Computed values

- Cl₂GeSc₂ (R3̄m): rev-vdW-DF2 cell volume per atom 22 Å3/atom
- yttrium heptatantalate (YTa₇O₁₉) (P6̄c2), ε_biax = +0.5% in the (0001) plane: PET-OMAD-S+D3(BJ) (machine-learned potential) cell volume per atom 12 Å3/atom
- Fe-Ni compound Fe₅Ni₇ (C2/m): PET-OMat-S (machine-learned potential) cell volume per atom 11 Å3/atom
- tungsten gallium bromide (WGaBr₆) (F4̄3m): r2SCAN cell volume per atom 33 Å3/atom
- SrMg2Ir4Si4 (I-42m): r2SCAN cell volume per atom 18 Å3/atom
- C₄H₉NO₃ (P2₁2₁2₁): r2SCAN+D3(BJ) cell volume per atom 8 Å3/atom [measured: volume = 7.80 Å³/atom (12 K, diffraction)]
- W-Pd compound WPd₃ (P4/mmm): MACE-MPA-0 (machine-learned potential) cell volume per atom 15 Å3/atom
- Pd-Ag-Ga compound PdAgGa₂ (P4/mmm): HSE03 cell volume per atom 16 Å3/atom
- calcium gallium oxide (CaGa₄O₇) (C2/c), +0.5% axial strain in the [010] direction: r2SCAN cell volume per atom 14 Å3/atom [measured: unstrained CaGa4O7 (C2/c): volume = 13.36 Å³/atom (diffraction)]
- Cd₃Pb₂Se₄Te (R3m): optB88-vdW cell volume per atom 35 Å3/atom
- AlAs₃GaIn₃P₂ (Pm), -1.6% axial strain in the [001] direction: PET-OMAD-S (machine-learned potential) cell volume per atom 25 Å3/atom
- Ru-Co-Cu compound RuCo₅Cu₂ (P6̄m2): PBEsol cell volume per atom 11 Å3/atom
- tungsten indium oxide (W₃InO₉) (P6mm): r2SCAN cell volume per atom 14 Å3/atom
- B1 gallium mononitride, ε_biax = +0.75% in the (110) plane: PBEsol cell volume per atom 10 Å3/atom [measured: unstrained GaN (P63mc): volume = 11.52 Å³/atom (diffraction)]
- Co4Ni3Ag (P2/m): PBEsol cell volume per atom 11 Å3/atom
- lutetium scandium silicide (LuScSi) (I4/mmm), ε_biax = -2% in the (001) plane: r2SCAN cell volume per atom 21 Å3/atom